DFT results

DFT (PBEsol) run on NbAlC (P4/nmm) finished: mean atomic volume = 13.1 Å^3/atom
DFT (r2SCAN) run on Pd5Pb (R32) finished: mean atomic volume = 16.2 Å^3/atom
DFT (PBEsol) run on PbGeSi4 (P3m1) finished: mean atomic volume = 23.2 Å^3/atom
r²SCAN+SOC run on Ba2Al7Si (P-4m2) finished: mean atomic volume = 23.3 Å^3/atom
r²SCAN+rVV10 run on WMo2STe3Se2 (Cm), +3% biaxial strain in the (001) plane finished: mean atomic volume = 24.1 Å^3/atom
DFT-LDA run on GaAl2Sb3 (P3m1) finished: mean atomic volume = 28.1 Å^3/atom
DFT (r2SCAN) run on MoSi2-type Zr2Pd finished: mean atomic volume = 20.0 Å^3/atom [measured: volume = 19.87 Å³/atom (diffraction)]
revTPSS run on BaRuZnGe2 (I-4m2) finished: mean atomic volume = 21.1 Å^3/atom
hybrid DFT (HSE06) run on antifluorite Li2O, +3% axial strain in the [001] direction finished: mean atomic volume = 8.1 Å^3/atom [measured: unstrained Li2O (Fm-3m): volume = 8.18 Å³/atom (diffraction)]
hybrid DFT (HSE06) run on CuAl4 (R-3m) finished: mean atomic volume = 15.3 Å^3/atom
MACE-MPA-0+D3(BJ) (machine-learned potential) run on GdVO4 (P4/nbm), -3% axial strain in the [110] direction finished: mean atomic volume = 12.1 Å^3/atom [measured: unstrained GdVO4 (I41/amd): volume = 13.63 Å³/atom (diffraction)]
hybrid DFT (HSE06) run on V2Al (Cmcm) finished: mean atomic volume = 13.7 Å^3/atom